First-principles data

Compound & Space group & System & Theory & Remark & Result & experiment \\
\hline
Cd₂SeTe & R3m & (0001) plane strained biaxially by +1% & SevenNet-l3i5 (machine-learned potential) & - & volume 33.5 Å³/atom & - \\
Ti2Sn2S7Se & P3m1 & - & PET-OMat-S+D3(BJ) (machine-learned potential) & without LO-TO splitting & top optical phonon 378 cm-1 & - \\
GeSi₉ & R3m & +1% axial strain in the [11̄00] direction & PBE & - & hole mass (harmonic mean over directions) 0.204 m_e; energy relative to the unstrained cell 0.961 meV/atom; uniaxial stress, positive in tension 1.524 GPa & - \\
Zr2Co3Ge & P63/mmc & - & PBE & - & lattice constant a 5.056 Å; lattice constant c 7.754 Å & - \\
aluminium monotelluride (AlTe) & - & 2D form & LDA & - & electron affinity 3.54 eV & - \\
L10 FeNi & - & - & r2SCAN & - & net moment 1.70 μB/atom & Fe0.5Ni0.5 (alloy, Fm-3m): saturation moment per atom 1.69 μB (experimental value quoted from Swartzendruber et al.) \\
CSi9 & I-4 & - & r2SCAN & - & volume 17.6 Å³/atom & - \\
Hf₂ZrSnSe₈ & - & 2D form & PBE & - & work function 5.65 eV & - \\
La₃ReO₈ & Cmcm & +0.5% axial strain in the [100] direction & PBEsol & - & volume 13.8 Å³/atom & unstrained La3ReO8 (P21/m): volume 13.90 Å³/atom (diffraction) \\
Cs₂Pb₂Cl₃Br₃ & P4̄m2 & pressure: 1 GPa & PBEsol & - & mean electron mass 0.21 m_e & - \\
tetragonal CaTiO3 & I4/mcm & on the lattice of SrTiO3 & LDA & - & mean distance to the nearest neighbour 2.054 Å; mean distance from the Ca site to its 12 nearest neighbours 2.740 Å & - \\
In₂GaAlP₄ & Pmm2 & - & PET-OMAD-S (machine-learned potential) & without LO-TO splitting & top optical phonon 407 cm-1 & - \\
Cu3Ti-type Cu₃Sn & - & - & r2SCAN & - & density of states within about 0.2 eV of the Fermi level 0.256 states/eV per atom & - \\
rutile TiO2 & P42/mnm & +1% biaxial strain in the (001) plane, other dimensions held & PBE0 & - & calculated smallest direct gap 4.076 eV & unstrained TiO2 (rutile, P42/mnm): smallest direct gap 3.2 eV \\
CdGeAs2 & P3m1 & at 2 GPa & LDA & - & lattice constant a 4.049 Å; lattice constant c 6.748 Å; density 5.803 g/cm³; mean distance to the nearest neighbour 2.431 Å; mean distance from the Ge site to its 4 nearest neighbours 2.479 Å & CdGeAs2 (chalcopyrite, I-42d) at ambient pressure: density 5.6 g/cm³ (298 K, crystalline) \\
HfSnTiN₃ & P3m1 & - & PBEsol & doubtful: it includes the strain energy of another functional's geometry & energy of formation -1.14 eV/atom & - \\
elemental phosphorus (P) & - & 2D form, ε_xx = +1.6%, other strain components zero, x ∥ shortest lattice vector & r2SCAN & - & ionization energy 5.09 eV & - \\
Hf2Zr2C3N & R-3m & -1.2% biaxial strain in the (0001) plane & PBEsol & - & volume 12.1 Å³/atom & - \\
RbScTi2O6 & I-42m & - & PET-MAD-S 1.6 (machine-learned potential) & - & volume 11.3 Å³/atom & - \\
HfZrSi₂O₈ & C2/m & - & HSEsol & - & calculated band gap 4.26 eV & - \\
Fe₂GaO₄ & Imma & - & PBE & - & calculated band gap 0.00 eV & - \\
IrMoO₅ & Pmma & - & optB88-vdW & - & energy of formation -1.58 eV/atom & - \\
SnZnO₂ & P3m1 & - & MACE-MPA-0 (machine-learned potential) & doubtful: it relaxed to a cell whose proportions differ from the given one's by over 8% & volume 17.3 Å³/atom & - \\
ZrTiO4 & P-4m2 & at 20 GPa & PBE & doubtful & hole mass (harmonic mean over directions) 1.269 m_e & - \\